Calculated properties

| crystal | space group | system | expt. | method | remark | result |
|---|---|---|---|---|---|---|
| Ge1 Pt2 Si1 Ti2 | R3m | under biaxial strain of +2% in the (11-20) plane, other dimensions fixed | - | PBEsol | doubtful | mean electron effective mass 0.55 electron masses |
| S2 Sn1 | - | ultrathin sheet | - | PBEsol | - | ionization potential 6.7 eV |
| Au1 In1 Li2 | F-43m | at p = 5 GPa | Au1 In1 Li2 (F-43m) at ambient pressure: volume = 16.90 Å³/atom (diffraction) | PET-OMAD-S (machine-learned potential) | - | volume 16 Å³ per atom |
| SiGe5P8 | Pm | - | - | PET-OMat-S (machine-learned potential) | - | lowest optical phonon at the zone centre (negative if imaginary) -135.3 cm⁻¹ |
| rock salt NaI | - | [111] axis strained uniaxially by -3% | unstrained NaI (Fm-3m): volume = 33.90 Å³/atom (diffraction) | PBE+D3 | - | volume 33 Å³ per atom |
| Al1 B5 N4 Sb2 | Cm | - | - | PBEsol | - | mean distance from the Sb site to its first shell of neighbours 2.444 Å |
| InS | Pnma | - | a = 10.642, b = 3.94, c = 4.442 Å (diffraction, on the paper's own axes); InS (Pnnm): density = 5.18 g/cm³ | r²SCAN | - | density 5.204 g/cm³; mean distance to the nearest neighbour 2.574 Å; lattice constant a 9.264 Å; lattice constant b 3.806 Å; lattice constant c 5.317 Å; shortest distance from In to another atom 2.574 Å |
| As1 Cr2 P1 | Pmn21 | - | - | MACE-MPA-0 (machine-learned potential) | - | lowest optical phonon at the zone centre (negative if imaginary) 123.9 cm⁻¹ |
| Re6SiGeC2 | P4/mmm | - | - | PBEsol | - | volume 13 Å³ per atom |
| In2 S1 Se1 | - | ultrathin sheet | - | LDA | without LO-TO splitting | highest zone-center phonon frequency 283 cm⁻¹ |
| C2 N3 Zr5 | R-3m | -1.5% isotropic strain within the (0001) plane | - | PBE | - | density of states within about 0.2 eV of the Fermi level 0.258 states/eV per atom; energy relative to the unstrained cell 9.212 meV/atom; mean in-plane stress, positive in tension -7.784 GPa |
| Hf1 O6 Pb2 Ta1 | P4/mmm | - | - | WC | doubtful: it includes the strain energy of another functional's geometry | formation energy -2.3 eV per atom |
| Co2 Fe3 Ni1 | Cmmm | -0.75% isotropic strain within the (010) plane | - | PBE | - | net magnetic moment 2.1 μB per atom |
| W | Im-3m | - | volume = 15.85 Å³/atom (diffraction) | GFN1-xTB (tight binding) | - | volume 17 Å³ per atom |
| C1 N1 Ti1 W1 | R3m | - | - | PW91 | - | formation energy -0.8 eV per atom |
| Hf2TiMoSi4 | Pmmm | at 8 GPa | - | PW91 | - | density of states within about 0.2 eV of the Fermi level 0.601 states/eV per atom |
| Nb1 O6 Sc1 Sr2 | P4/mmm | - | - | PBE | - | calculated smallest direct gap 0.971 eV |
| Cl1 Co1 N2 Zr1 | F222 | - | - | PBEsol | - | density 4.849 g/cm³; mean distance to the nearest neighbour 1.985 Å; lattice constant a 5.040 Å; lattice constant b 5.246 Å; lattice constant c 11.07 Å; mean distance from the Co site to its 2 nearest neighbours 1.779 Å |
| 3C-SiC | - | +1% isotropic strain within the (001) plane | unstrained SiC (3C, F-43m): smallest direct gap = 6.0 eV (298 K) | B3LYP | - | calculated smallest direct gap 6.363 eV |
| In1 N3 Sc2 | C2/m | [010], [001] shear strain component = +1.8% | - | PBEsol | - | mean distance to the nearest neighbour 2.230 Å; shortest distance from Sc to its first shell of neighbours 2.209 Å; longest distance from Sc to its first shell of neighbours 2.293 Å |
| Al2 Ga1 In1 O6 | R3 | under biaxial strain of +2.4% in the (0001) plane, other dimensions fixed | - | PBE | - | mean distance to the nearest neighbour 1.966 Å; shortest distance from Al to its first shell of neighbours 1.914 Å; longest distance from Al to its first shell of neighbours 2.051 Å |
| Mo2 Se3 Te1 | P3m1 | -0.8% isotropic strain within the (0001) plane | - | rev-vdW-DF2 | - | hole mass (harmonic mean over directions) 1.429 m_e; energy relative to the unstrained cell 1.766 meV/atom; mean in-plane stress, positive in tension -1.573 GPa |
| Ag1 Cl2 Cs1 | Cmcm | - | - | PBE | - | mean electron effective mass 0.40 electron masses |
| C1 Ge1 Sn1 V1 | R3m | - | - | r2SCAN+rVV10 | doubtful: it includes the strain energy of another functional's geometry | formation energy 0.4 eV per atom |